Calculated properties

1. InAl2GaBAs5 (Cm, no. 8), under biaxial strain of +3% in the (001) plane: HSE06 atomic volume 22.5 Å³/atom
2. WTiSi4 (P4/nmm, no. 129): HSE06 atomic volume 13.6 Å³/atom
3. Cd2Mg2SeTe3 (P3m1, no. 156): r2SCAN atomic volume 32.7 Å³/atom
4. beta-cristobalite SiO2 (I-42d), +1.5% biaxial strain in the (100) plane: Tersoff (force field) atomic volume 16.2 Å³/atom; vs observed: unstrained SiO2 (P3221): volume = 12.57 Å³/atom (diffraction)
5. LuTlS2 (R-3m, no. 166): r2SCAN atomic volume 25.1 Å³/atom
6. Sr2Hf3S8 (C2/m, no. 12): r2SCAN atomic volume 25.6 Å³/atom
7. epsilon-indium monoselenide, +1.6% [0001] uniaxial strain: HSE06+D3 atomic volume 30.5 Å³/atom
8. La4Au2O (I4/mmm): MACE-MPA-0 (machine-learned potential) atomic volume 27.2 Å³/atom
9. GaMoO4F (P4/nmm, no. 129): SOGGA atomic volume 13.1 Å³/atom
10. In2S3 (R-3c), +0.5% biaxial strain in the (10-10) plane: PET-MAD-S 1.6+D3(BJ) (machine-learned potential) atomic volume 22.1 Å³/atom; vs observed: unstrained In2S3 (R-3c): volume = 21.83 Å³/atom (diffraction)
11. Ba2TaNO3 (Cmcm, no. 63): HSE06 atomic volume 16.2 Å³/atom
12. CuHg2AlSe4 (I-42m): HISS atomic volume 25.1 Å³/atom
13. BaAu (R-3m): LDA atomic volume 37.7 Å³/atom; vs observed: BaAu (Pnma): volume = 32.83 Å³/atom (diffraction)
14. B3 beryllium telluride, -0.75% [001] uniaxial strain: MACE-MPA-0 (machine-learned potential) atomic volume 23.1 Å³/atom
15. Ti4NbCu3 (P4/mmm, no. 123): PBEsol atomic volume 14.7 Å³/atom
16. NiGe2 (nickel digermanide) (Pnnm, no. 58): r2SCAN atomic volume 15.3 Å³/atom